DFT results

| compound | symmetry | case | experiment | functional | result |
|---|---|---|---|---|---|
| FeAs2 | Pnnm | - | a = 5.268, b = 5.963, c = 2.901 Å (diffraction, on the paper's own axes), density = 7.4 g/cm³ (loellingite) | DFT-PBEsol | a 5.251 Å; b-axis length 5.912 Å; lattice parameter c 2.842 Å; mass per unit volume 7.743 g/cc; mean nearest-neighbour distance 2.328 Å; shortest Fe–X distance (X in the first shell) 2.328 Å |
| cubic boron phosphide | - | (001) in-plane biaxial strain of +2.4%, no out-of-plane cell relaxation | unstrained BP (zincblende, F-43m): electron mass = 0.67 m_e (300 K) | GFN1-xTB (tight binding) | average electron effective mass 0.55 m₀ |